TlAuSnF6 [P3m1]; GW (G0W0@PBEsol); calculated Eg (direct) 3.884 eV
trigonal tin platinum sulfide (SnPt₂S₆) [P-31m, #162]; PBE+D3(BJ); average electron effective mass 0.74 m_0
GeSi5N8 [Pm], +2% uniaxial strain along [010], other dimensions held; HSE06@PBE; calculated energy band gap 5.25 eV
cubic Li₃Bi, -1.5% uniaxial strain along [111]; r2SCAN (remark: without LO-TO splitting); ω_max(Γ) 332 cm^-1
FeB-type MnB [Pnma, #62]; PBEsol; net spin moment 0.93 μ_B/atom; vs lab value: saturation moment per atom = 0.96 μB (0 K)
monoclinic AlB₂N₂P [Cm, #8]; r2SCAN+D3(BJ); average electron effective mass 0.78 m_0
orthorhombic GeSi₂ [Imm2, #44], at 2 GPa; PBEsol (remark: without LO-TO splitting); ω_max(Γ) 492 cm^-1
monoclinic TiGe₃O₈ [C2/m, #12]; PBE; minimum optical phonon frequency ω_min at the Γ point (imaginary modes negative) 109.7 cm^-1; average electronic part of the relative permittivity 5.295; static refractive index n(0) averaged over directions 2.301
monoclinic platinum palladium nickel germanide (PtPd₂NiGe₄) [Pm, #6], -1.5% uniaxial strain along [100]; PBEsol; density of states within about 0.2 eV of the Fermi energy 0.334 states/eV per atom
tetragonal TaCuAl₂ intermetallic [I-4m2, #119]; vdW-DF-C09 (remark: doubtful: it includes the strain energy of another functional's geometry); ΔHf -0.09 eV per atom
orthorhombic Na₂Sb₂O₃Se [Imm2, #44]; PBE; average volume per atom 20.1 Å³ per atom
rhombohedral BiSbTe₃ [R3m, #160], -1.5% uniaxial strain along [11-20]; r2SCAN+D4; calculated Eg (direct) 0.188 eV
SnPb2SeTe2 [P-3m1], +2.4% uniaxial strain along [11-20]; PBE0; calculated Eg (direct) 1.058 eV
niobium selenide (NbSe₂), freestanding sheet; r2SCAN; work function Φ 5.04 eV
Hf3Nb2N5 [R-3m], +1% uniaxial strain along [1-100]; PET-OMat-S (machine-learned potential); E_strain 0.993 meV per atom; tension-positive uniaxial stress 2.653 GPa
hexagonal TiCu intermetallic [P-6m2, #187], at 10 GPa; revPBE; average volume per atom 13.8 Å³ per atom; vs lab value: TiCu (P4/mmm) at ambient pressure: volume = 14.08 Å³/atom (diffraction)